With GGA-PBE, we obtain for the (10-10) Sn2CGe surface (space group P6_3mc) (6.8 Å thick) a density of states within about 0.2 eV of the Fermi energy of 0.363 states/eV per atom.

With GGA-PBE, we obtain for the (010) Sc4AlInN6 surface (space group C2/m) (9.4 Å thick) a theoretical band gap Eg of 1.0 eV.

With GGA-PBE, we obtain for the (100) MoCoNiCu surface (space group I-4m2) (5.4 Å thick) an average nearest-neighbor distance of 2.476 Å, a vertical distance between the film's topmost and bottommost nuclei of 3.611 Å and a smallest interatomic separation of 2.425 Å.

Calculations on neutral V(N) (site 1 of 4) in NbMoN2 (space group P3m1) (32-atom host supercell, chemical potentials taken from the elemental phases) with r²SCAN (remark: doubtful: it includes the strain energy of another functional's geometry) yield a ΔEf of 1.9 eV.

Calculations on the (11-20) theta-TaN surface (space group P-6m2) (5.9 Å thick) with GGA-PBE yield a work function φ of 4.4 eV. In experiments on TaN (phase not stated), the work function is 4.3 eV (film, approximate, gate metal).

Calculations on a nanosheet of GeSb2SeTe3 with GGA-PBEsol (remark: doubtful) yield an E_vac − E_CBM of 4.8 eV.

With r²SCAN+rVV10, we obtain for a nanosheet of BN (space group Fmm2) (number of layers: 4) an E_vac − E_VBM of 5.9 eV.

With TPSS, we obtain for S(C) in Si3C (space group R-3m) (1 of 8 replaced) a density of states within about 0.4 eV of the Fermi energy of 0.112 states/eV per atom.

Calculations on the (10-10) surface of Zr2BC (space group R-3m) (5.8 Å film) with WC yield a theoretical band gap Eg of 0.0 eV.

With MACE-MPA-0 (machine-learned potential), we obtain for Si(P) in B2NP (space group R3m) (1 of 7 replaced) a substitution energy E_sub of 1.5 eV.

With GGA-PBEsol, we obtain for the (0001) CaMg2Bi2 surface (space group P-3m1) (7.6 Å thick) an average nearest-neighbor distance of 2.915 Å, a vertical distance between the film's topmost and bottommost nuclei of 5.119 Å and a smallest interatomic separation of 2.809 Å.

With SCAN, we obtain for Ga(Al) (site 2 of 3) in D023 ZrAl3 (8.33% Ga substitution) a density of states within about 0.4 eV of the Fermi energy of 0.271 states/eV per atom.

Calculations on Ga substituting for Si in Fe3Si (space group Fm-3m) (1 in 8) with DFT-LDA yield a density of states within about 0.4 eV of the Fermi energy of 1.014 states/eV per atom, a total spin magnetic moment of the cell of 30.78 Bohr magnetons and a largest local magnetic moment (spin contribution) of 2.299 Bohr magnetons.

Calculations on neutral N(C) in CaCN2 (space group R-3m) (32-site supercell) with GGA-PBE (remark: doubtful) yield a total spin magnetic moment of the cell of 0.999 Bohr magnetons.

Calculations on ordered In0.75Ga0.25N (space group P-43m) with revPBE+D3(BJ) yield a theoretical electronic gap between occupied and empty levels of 0.178 eV.

With DFT-LDA, we obtain for Sb(Bi) (site 2 of 3) in nevskite (BiSe) (1 of 18 replaced) (remark: doubtful: it includes the strain energy of another functional's geometry) a substitution energy E_sub of 0.3 eV.

Calculations on the (11-20) CuPt-ordered In0.5Ga0.5Sb surface (4.5 Å thick) with HSEsol yield an E_vac − E_VBM of 5.3 eV.

With GGA-PBEsol, we obtain for RuCu (space group R-3m) a density of states within about 0.2 eV of the Fermi energy of 1.117 states/eV per atom and an average electron speed at the Fermi level of 4.009 10⁵ m/s.

Calculations on Pb2SnSTe2 (space group Cm) with r²SCAN yield an average volume per atom of 32 A^3/atom.

With DFT-LDA, we obtain for neutral Ge(C) (site 2 of 2) in Si2CGe (space group P3m1) (32-atom host supercell, chemical potentials taken from the elemental phases) (remark: doubtful: it includes the strain energy of another functional's geometry) a ΔEf of -0.4 eV.

Calculations on Be2Al3GaO8 (space group Pm) with HSEsol yield a theoretical maximum gap around the Fermi energy of 5.433 eV and a theoretical electronic gap between occupied and empty levels of 5.433 eV.

Calculations on B1 ZrC with optB86b-vdW yield a density of states within about 0.4 eV of the Fermi energy of 0.158 states/eV per atom.

With PBE0@PBE, we obtain for a sheet of 1T-SnSe2 (space group P-3m1) (3 layers) a theoretical band gap Eg of 1.9 eV. Experimentally, bulk SnSe2 (1T layered hexagonal (trigonal), P-3m1) has a band gap of 1.0 eV (optical absorption).

Calculations on the (11-20) ordered Ga0.5Al0.5As surface (space group R3m) (10.0 Å thick) with HSE yield an E_vac − E_VBM of 5.6 eV.